First-principles data

| crystal | space group | case | theory | volume [Å³ per atom] | experiment |
|---|---|---|---|---|---|
| monoclinic Cu4ClI3 | Cm | at 2 GPa | PET-OMat-S+D3(BJ) (machine-learned potential) | 23.6 | - |
| beta-silicon nitride | P63/m | +1% uniaxial strain along [0001] | SevenNet-0 (machine-learned potential) | 10.7 | unstrained Si3N4 (P63/m): volume = 10.39 Å³/atom (150 K, diffraction) |
| Mn2Fe2N | Pmma | +1.5% uniaxial strain along [010] | MACE-MPA-0 (machine-learned potential) | 10.5 | - |
| LiNbCl6 | R-3 | -0.8% uniaxial strain along [0001] | PBEsol | 22.8 | - |
| hexagonal GaBP2 | P-6m2 | - | LDA | 19.4 | - |
| tetragonal vanadium cobalt boride VCoB2 | I-4m2 | at 5 GPa | PBEsol | 8.1 | - |
| orthorhombic calcium cadmium germanide Ca2CdGe | Fmmm | +1% uniaxial strain along [001] | PBE | 25.9 | - |
| hexagonal barium manganese sulfide Ba2MnS3 | P-6 | - | PBE | 36.7 | Ba2MnS3 (Pnma): volume = 26.93 Å³/atom (diffraction) |
| trigonal magnesium cadmium zinc oxide Mg3CdZn2O6 | P3m1 | -2% biaxial strain in the (0001) plane | SevenNet-l3i5 (machine-learned potential) | 12.8 | - |
| ScGa2Al2N5 | R3m | at 5 GPa | PBEsol | 11.3 | - |
| monoclinic Mo4SSe7 | Cm | +0.8% biaxial strain in the (100) plane | PBE+D3(BJ) | 19.7 | - |
| trigonal titania (TiO2) | P3121 | -0.75% uniaxial strain along [0001] | PBE | 20.1 | unstrained TiO2 (P42/mnm): volume = 10.39 Å³/atom (diffraction) |
| CdZnS2 | R3m | - | PBE | 23.1 | - |
| rhombohedral aluminum hafnium zirconium carbide Al4HfZrC5 | R3m | -1% biaxial strain in the (0001) plane | SevenNet-l3i5 (machine-learned potential) | 11.9 | - |
| rhombohedral scandium indium nitride Sc6InN7 | R-3m | at 4 GPa | PBEsol | 11.2 | - |
| cubic perovskite SrNbO3 | - | - | PBEsol | 13.0 | SrNbO3 (Pnma): volume = 13.07 Å³/atom (diffraction) |
| R8 Si | R-3 | at 2.5 GPa | PET-OMAD-S (machine-learned potential) | 17.1 | Si (Fd-3m) at ambient pressure: volume = 20.02 Å³/atom (298 K, diffraction) |
| Si2CO6 | C2 | +2.4% uniaxial strain along [010] | LDA | 10.2 | - |
| hexagonal close-packed copper | - | at 9 GPa | ADP (force field) | 11.1 | Cu (Fm-3m) at ambient pressure: volume = 11.83 Å³/atom (diffraction) |
| orthorhombic Nb-Ga compound Nb5Ga13 | Cmmm | -3% uniaxial strain along [001] | PBE | 16.1 | unstrained Nb5Ga13 (Cmmm): volume = 15.99 Å³/atom (diffraction) |
| BaCu2PBr | I4mm | - | PET-OMat-S+D3(BJ) (machine-learned potential) | 22.6 | - |
| TaVSe5 | I4mm | at 4 GPa | PBEsol | 32.7 | - |
| WC-type VN | P-6m2 | - | PBE | 8.6 | VN (Fm-3m): volume = 8.77 Å³/atom (diffraction) |
| orthorhombic Pd-Ni-Au-In compound PdNi6AuIn4 | Pmm2 | +1.6% biaxial strain in the (001) plane | PBE | 17.3 | - |